Calculations on gallium [R-3m, rhombohedral] with PBEsol yield a volume of 22 Å³/atom. Measurements on Ga (Cmcm) find a volume of 18.68 Å³/atom (257 K, diffraction).

Calculations on Hf4Sn3Ge [P-43m, cubic] with r2SCAN yield a volume of 33 Å³/atom.

With PBEsol, we obtain for CoCu [P-6m2] (-1.6% uniaxial strain along [11-20]) a volume of 11 Å³/atom.

With PBE, we obtain for HfZr3O8 [Pmm2, orthorhombic] ((100) in-plane biaxial strain of -0.8%) a volume of 11 Å³/atom.

Calculations on CePtSi2 [Cmcm] (+0.5% biaxial strain in the (100) plane) with PBE yield a volume of 19 Å³/atom. As measured, unstrained CePtSi2 (Cmcm) has a volume of 18.99 Å³/atom (diffraction).

Calculations on diiron phosphide [Pnma, orthorhombic] with PBEsol yield a volume of 10 Å³/atom. In the lab, Fe2P (P-62m) shows a volume of 11.42 Å³/atom (85 K, diffraction).

Calculations on In4SbAs3 [P-43m] (+1% biaxial strain in the (001) plane) with PBEsol yield a volume of 30 Å³/atom.

With PBE, we obtain for sodium peroxide [P-62m, hexagonal] ((11-20) in-plane biaxial strain of -2.4%) a volume of 12 Å³/atom. As measured, unstrained NaO (P-62m) has a volume of 12.40 Å³/atom (diffraction).

With LAK, we obtain for Hf2ZrTiN4 [P2/m, monoclinic] a volume of 12 Å³/atom.

With MACE-MPA-0 (machine-learned potential), we obtain for TlGaTeSe [P4/mbm, tetragonal] a volume of 31 Å³/atom.

With r2SCAN, we obtain for titanium aluminide [P-6m2, hexagonal] a volume of 17 Å³/atom.

Calculations on Sc2BiAlO6 [R3, rhombohedral] with MACE-MPA-0+D3(BJ) (machine-learned potential) yield a volume of 12 Å³/atom.

Calculations on tellurium-I (P = 1.5 GPa) with vdW-DF-C09 yield a volume of 31 Å³/atom. When Te (P3121) at ambient pressure is measured, the volume is 34.00 Å³/atom (diffraction).

Calculations on wurtzite copper(I) iodide [P63mc, hexagonal] with LDA yield a volume of 25 Å³/atom. Measurements on it find a volume of 28.51 Å³/atom (diffraction).

With PET-OMat-S (machine-learned potential), we obtain for HfZr3C4 [Pm-3m, cubic] a volume of 13 Å³/atom.

Calculations on YLuTa2O8 [P2] (+1.2% biaxial strain in the (010) plane) with PBEsol yield a volume of 12 Å³/atom.

Calculations on Mn3GaP [Pm-3m, cubic] with PBE (remark: not the ground state) yield a volume of 17 Å³/atom.

With CHGNet 0.3.0 (machine-learned potential), we obtain for AgCu3O2 [Cmce] (+1% uniaxial strain along [100]) a volume of 14 Å³/atom.

With PET-OMat-S (machine-learned potential), we obtain for PdNiGeSi [Pmn21, orthorhombic] ((100) in-plane biaxial strain of -0.5%) a volume of 14 Å³/atom.

Calculations on AuTe2Cl [Cmcm, orthorhombic] (P = 1 GPa) with PBE yield a volume of 27 Å³/atom. As measured, AuTe2Cl (Cmcm) at ambient pressure has a volume of 26.16 Å³/atom (diffraction).

Calculations on TiV2NbO8 [Pm, monoclinic] with PET-OMat-S (machine-learned potential) (remark: doubtful: it relaxed to a cell whose proportions differ from the given one's by over 8%) yield a volume of 18 Å³/atom.

With SevenNet-l3i5 (machine-learned potential), we obtain for K2Sr8Si3S5 [Fmm2, orthorhombic] (P = 1.5 GPa) a volume of 28 Å³/atom.

With PET-MAD-S 1.6 (machine-learned potential), we obtain for LiZn4PBi2 [P4/mmm, tetragonal] (P = 1.5 GPa) a volume of 26 Å³/atom.

With PBE, we obtain for W3Ni2 [P4/mmm] a volume of 14 Å³/atom.